Calculated properties

HSE predicts that YAlF6 (No. 225) has a computed smallest direct gap of 9.56 eV and a computed band gap with SOC of 9.55 eV. HSE predicts that CaAgF4 (No. 140) has a computed smallest direct gap of 3.22 eV. HSE predicts that TlRuBrCl6 (No. 1) has a computed smallest direct gap of 1.69 eV. HSE gives Cs2Hg2I4Br2·H2O (No. 7) a computed smallest direct gap of 2.85 eV, a computed band gap with SOC of 2.62 eV and a computed minimum direct band gap with spin-orbit coupling of 2.62 eV. HSE gives FeSb2O6 (No. 136) a computed smallest direct gap of 0.33 eV. HSE predicts that W2MoSe2S4 (P3m1) has a computed smallest direct gap of 1.00 eV, a computed band gap with SOC of 0.71 eV and a computed minimum direct band gap with spin-orbit coupling of 0.71 eV. In the lab, Mg3N2 (Ia-3) shows a band gap of 2.8 eV. HSE predicts that anti-B-sesquioxide-type Mg3N2 (C2/m) has a computed smallest direct gap of 2.66 eV and a computed band gap with SOC of 2.66 eV. HSE gives Cs2HgBrCl3 (Immm) a computed smallest direct gap of 3.55 eV, a computed band gap with SOC of 2.04 eV and a computed minimum direct band gap with spin-orbit coupling of 3.44 eV. HSE gives La2AuInSe5 (Cmc21) a computed smallest direct gap of 1.53 eV, a computed band gap with SOC of 1.45 eV and a computed minimum direct band gap with spin-orbit coupling of 1.45 eV. HSE predicts that La4RhO7 (No. 12) has a computed smallest direct gap of 1.41 eV. HSE gives Ba4CuRe2O12 (No. 12) a computed smallest direct gap of 3.20 eV and a computed band gap with SOC of 3.18 eV. HSE predicts that KFeHBP2O9 (No. 2) has a computed smallest direct gap of 4.19 eV. Measurements on LaAlO3 (R-3c) find a band gap of 5.6 eV (single crystal, optical measurement). r²SCAN predicts that LaAlO3 (lanthanum aluminate) (No. 2) has a computed smallest direct gap of 4.98 eV. HSE predicts that KCePo2 (No. 166) has a computed smallest direct gap of 2.10 eV. HSE predicts that Sr2CeCrO6 (No. 14) has a computed smallest direct gap of 2.53 eV. HSE gives VP3O9 (vanadium(III) metaphosphate) (No. 19) a computed smallest direct gap of 3.48 eV.